Computed values

formula	space group	case	method	remark	result	measured
CdNa2Ge	F-43m, #216	on the lattice of Na2CdPb	GGA-PBEsol	-	near-Fermi-level density of states (DOS, window half-width ≈ 0.2 eV) 0.212 states/eV per atom; mean magnitude of the group velocity on the Fermi surface 5.812 10⁵ m/s	-
ordered Na0.75Li0.25S	P-3m1, #164	-2.4% biaxial strain in the (0001) plane	DFT-LDA	-	computed Eg (direct) 1.050 eV	-
Cu2ZnP2	I4/mmm, #139	on the lattice of LiCu2P2	PBE+D3(BJ)	-	near-Fermi-level density of states (DOS, window half-width ≈ 0.2 eV) 0.296 states/eV per atom	-
HgCd5S2Se4	P3m1, #156	+2.4% biaxial strain in the (0001) plane	Stillinger-Weber (force field)	-	atomic volume 27.6 Å³ per atom	-
Al3P2As	P3m1, #156	-2.4% biaxial strain in the (0001) plane, other dimensions held	GGA-PBEsol	without LO-TO splitting	top zone-centre optical mode 456 cm-1	-
LiAu4	R-3m, #166	-	GGA-PBE	-	near-Fermi-level density of states (DOS, window half-width ≈ 0.2 eV) 0.285 states/eV per atom	-
Zr2CS2	I4/mmm, #139	on the lattice of Ti2CS2	HSE	-	computed VBM–CBM gap 0.00 eV	-
Li2K2GeSe4	Fddd, #70	-	r²SCAN	-	lowest ω_opt(Γ) (< 0 if imaginary) 11.66 cm-1; mean high-frequency relative permittivity 4.631; polarization-averaged long-wavelength refractive index 2.152	-
Ru2HfTiN2	P4mm, #99	-	PET-OMat-S (machine-learned potential)	without LO-TO splitting	top zone-centre optical mode 541 cm-1	-
Ba2H3NO6	P-62m, #189	+2% uniaxial strain along [0001]	GGA-PBEsol	-	lowest ω_opt(Γ) (< 0 if imaginary) -44.54 cm-1; mean high-frequency relative permittivity 2.970; polarization-averaged long-wavelength refractive index 1.724; ne − no -0.047	unstrained Ba2H3NO6 (P-62m): size of the birefringence = 0.08 (at 589.6 nm, retardation in a polarizing microscope)
InTaScC	P3m1, #156	P3m1 order with 17% unlike pairs	SCAN	doubtful: it includes the strain energy of another functional's geometry	formation energy from the elements -0.61 eV/atom	-
In4GaSb5	R3m	-	DFT-LDA	doubtful	near-Fermi-level density of states (DOS, window half-width ≈ 0.2 eV) 0.025 states/eV per atom	-
tetragonal In2S3	-	-1.5% biaxial strain in the (001) plane	MACE-MPA-0+D3(BJ) (machine-learned potential)	-	strain energy Es 1.740 meV per atom; mean in-plane stress σ∥ (positive = tensile) -0.791 GPa	-
Zr2SrBaO6	Amm2, #38	-	SevenNet-l3i5 (machine-learned potential)	-	formation energy from the elements -3.21 eV/atom	-
PdRbCsIBr5	Imm2, #44	-	rev-vdW-DF2	-	atomic volume 34.0 Å³ per atom	-
YScAlN3	Cm	+3% uniaxial strain along [010], other dimensions held	GGA-PBEsol	doubtful	effective mass of electrons 0.30 m_0	-